Calculated properties

We ran TM on a neutral interstitial H atom in Hf$_{5}$ZrC$_{3}$N$_{3}$ [P3m1] (36-atom supercell) and found that its mean density of states in a window of roughly ±0.4 eV centred on E$_{F}$ is 0.215 states/eV per atom.
We ran rSCAN on a neutral H interstitial in antifluorite Li2S [Fm-3m] (48-atom cell) and found that its M$_{tot}$ per cell is 1 μB and its highest spin magnetic moment among all atomic sites is 0.306 μB.
We ran PBEsol on Hf$_{3}$ZrNi$_{4}$Ga$_{2}$Sb$_{2}$ [C2] and found that its cell volume per atom is 17.4 Å³ per atom.
When C incorporated on the N sublattice (site 1 of 6) in Sn$_{2}$GeSi$_{3}$N$_{8}$ [Cm] (on 1 of 16 sublattice sites) is calculated with TM, the M$_{tot}$ per cell is 0.999 μB and the highest spin magnetic moment among all atomic sites is 0.255 μB.
We ran PBEsol on neutral antisite Zn on the Br sublattice in a sheet of ZnBr$_{2}$ (36-atom supercell) (remark: doubtful) and found that its conduction band minimum below the vacuum level is 4.46 eV.
When a neutral missing In atom in Ni$_{5}$InP [P4/mmm] (28-atom simulation cell, with respect to the elemental phases) is calculated with OFR2 (remark: doubtful: it includes the strain energy of another functional's geometry), the ΔE$_{f}$ is 3.21 eV.
When P incorporated on the Se sublattice (site 1 of 4) in a sheet of HfZrS$_{2}$Se$_{2}$ (on 1 of 12 sublattice sites) is calculated with HSE06 (remark: doubtful: the k-mesh, or the interpolation on it, may be too coarse), the E$_{vac}$ − E$_{F}$ is 6.23 eV.
We ran r²SCAN-L on neutral antisite Zn on the Pd sublattice (next to 4 Cu, 6 Pd and 4 Zn) in Pd$_{3}$CuZn$_{2}$ [P4/mmm] (24-atom simulation cell, with respect to the elemental phases) (remark: doubtful: it includes the strain energy of another functional's geometry) and found that its ΔE$_{f}$ is 0.80 eV.
We ran r2SCAN on the (100) face of HfWO$_{4}$ [P4/nmm] (5.3 Å thin film) (remark: doubtful: the cells may differ in a second way, such as a distortion that only some of them made, so their differences needn't come from the stated change) and found that its E$_{surf}$ is 1.86 J m-2.
When WSSe (alloy, P63/mmc) is measured, the optical gap is 1.77 eV (1 layer, micro-photoluminescence peak). We ran HSE06+D3(BJ) on a 2D sheet of WSSe [Pmma] (layer count 1) and found that its theoretical lowest direct bandgap is 2.133 eV and its hole effective mass m$_{h}$* harmonically averaged over directions is 0.379 m0.
We ran LDA on Ge$_{6}$Si$_{5}$C [Pmm2] and found that its mean density of states in a window of roughly ±0.4 eV centred on E$_{F}$ is 0.084 states/eV per atom.
We ran HSE06 on the (110) face of La$_{2}$Ti$_{2}$O$_{7}$ [C2/m] (5.8 Å thin film) and found that its E$_{surf}$ is 0.81 J m-2.